[r2SCAN+D3(BJ)] trigonal Zn₃In₂S₆ (space group P3m1, #156): unit-cell parameter a = 3.855 Å, lattice parameter c = 18.13 Å [expt.: a = 3.87, c = 18.9 Å (X-ray diffraction)]
[r²SCAN] monoclinic CoZn₃O₄ (space group Pm, #6), aluminum dopant on a zinc site (site 3 of 3), 1 in 12 (remark: doubtful: it includes the strain energy of another functional's geometry): substitution energy E_sub = -2.7 eV
[r²SCAN] rock-salt AlN(001) surface, 4.0 Å film: avg. NN distance r_NN = 2.019 Å, extent of the slab's atomic coordinates along the surface normal = 2.111 Å, shortest interatomic distance = 2.019 Å
[PBE] hcp Rh (space group P63/mmc), (10-11) surface, 6.2 Å film: γ_surf = 2.1 J m-2
[HSE06@PBE] W3MoS8 (space group P-6m2): computed largest E_g near the Fermi energy = 1.343 eV, computed occupied-unoccupied gap = 1.343 eV [expt.: Mo0.25W0.75S2 (alloy, P63/mmc): band gap 2.27 eV (1 layer, 300 K, scanning tunnelling spectroscopy)]
[r²SCAN] orthorhombic NbMnP(010) surface (space group Pnma, #62), 3.6 Å film: net magnetic moment μ = 0.6 Bohr magnetons per atom
[PET-OMAD-S (machine-learned potential)] MgHfB4 (space group Pmmm): formation enthalpy = -0.6 eV atom⁻¹
[LDA] tetragonal MnCr₂S₄ (space group I4₁/amd, #141): computed occupied-unoccupied gap = 0.142 eV
[SevenNet-0 (machine-learned potential)] Ta4WTiC6 (space group C2/m), (010) surface, 9.4 Å film: γ_surf = 2.8 J m-2
[PBE0@PBE] rhombohedral ordered Cd₀.₅Zn₀.₅Te (space group R3m, #160): computed energy band gap = 2.1 eV
[r²SCAN] monoclinic Pt₃PdGeSi₃ (space group Pm, #6), antimony dopant on a silicon site (next to 1 Pd, 5 Pt and 2 Si), 1 in 12 (remark: doubtful: it includes the strain energy of another functional's geometry): substitution energy E_sub = 1.2 eV
[PBEsol] rhombohedral ordered ZnS₀.₄Se₀.₄Te₀.₂(112̄0) surface (space group R3m, #160), 7.9 Å film: electron affinity (EA) = 3.6 eV
[rev-vdW-DF2] MnI2 (space group P-3m1) (remark: not the ground state): net magnetic moment μ = 1.7 Bohr magnetons per atom
[PBEsol] tetragonal GaAl₂P₃ (space group I4̄m2, #119): atomic volume = 20 Å³ per atom
[PBE] SrPbZr2O6 (space group P4mm): atomic volume = 15 Å³ per atom
[PBE] tetragonal WSi₂(100) surface (space group I4/mmm, #139), 6.5 Å film: avg. NN distance r_NN = 2.555 Å, extent of the slab's atomic coordinates along the surface normal = 4.792 Å, shortest interatomic distance = 2.544 Å
[MACE-MPA-0 (machine-learned potential)] L10 MnGa(110) surface, 11.3 Å film: γ_surf = 1.3 J m-2
[MACE-MPA-0 (machine-learned potential)] orthorhombic TiWSi₄(110) surface (space group F222, #22), 4.0 Å film: γ_surf = 1.9 J m-2
[MACE-MPA-0 (machine-learned potential)] willemite-II Si₃N₄, neutral silicon monovacancy, 28-atom cell, N-rich: formation enthalpy = 8.5 eV
[HSE06@PBE] rhombohedral MoSeTe (space group R3m, #160): computed minimum direct energy gap = 1.851 eV
[PBEsol] orthorhombic CrB (space group Cmcm, #63), neutral antisite chromium on the boron sublattice, 24-atom cell: electronic density of states near the Fermi level (within about 0.4 eV) = 0.670 states/eV per atom
[PW91] Ge5Si7 (space group P3m1), P substituting for Si (site 4 of 7), 1 in 21 (remark: doubtful: it includes the strain energy of another functional's geometry): substitution energy E_sub = 0.5 eV
[MACE-MPA-0+D3(BJ) (machine-learned potential)] triclinic Sn₃Se₂S₄ (space group P1̄, #2): K_0 = 38 GPa
[r²SCAN] trigonal Ag₅Pb₂O₆ (space group P3̄1m, #162), neutral oxygen monovacancy, 26-atom cell: mean outward relaxation of the nearest neighbours around the defect = -0.227 Å, maximum host-atom displacement = 0.519 Å
[PBE] tetragonal Mn₂Co₃Ni₃ (space group P4̄m2, #115), zinc dopant on a nickel site (next to 4 Co, 4 Mn and 4 Ni), 16.7% Zn: unit-cell parameter a = 3.627 Å, avg. dopant–NN distance (12 neighbors) = 2.549 Å, relative change in mean atomic volume = 1.907 %
[PET-OMAD-S (machine-learned potential)] hexagonal TiN(101̄0) surface (space group P6₃/mmc, #194), 10.1 Å film: γ_surf = 2.4 J m-2
[PW91] InAlAsSb (space group R3m), (11-20) surface, 6.5 Å film: electron affinity (EA) = 4.6 eV
[MACE-MPA-0 (machine-learned potential)] LiAg4Cl5 (space group P-1): atomic volume = 21 Å³ per atom
[rVV10] molysite (FeCl₃) (space group R3̄, #148) (remark: not the ground state): net magnetic moment μ = 1.2 Bohr magnetons per atom
[PBEsol] tetragonal HfVSi(100) surface (space group P4/nmm, #129), 5.4 Å film: electronic density of states near the Fermi level (within about 0.2 eV) = 1.026 states/eV per atom
[PBEsol] Pt₂Ni, thin film exposing the (0001) face, about 13 Å thick ({111} on the underlying cubic axes): unit-cell parameter a = 2.709 Å, avg. NN distance r_NN = 2.574 Å, vertical height h between the lowest and highest atoms = 10.55 Å
[r2SCAN+D3(BJ)-ATM] chalcopyrite AgInSe₂(110) surface (space group I4̄2d, #122), 8.6 Å film: IP = 5.9 eV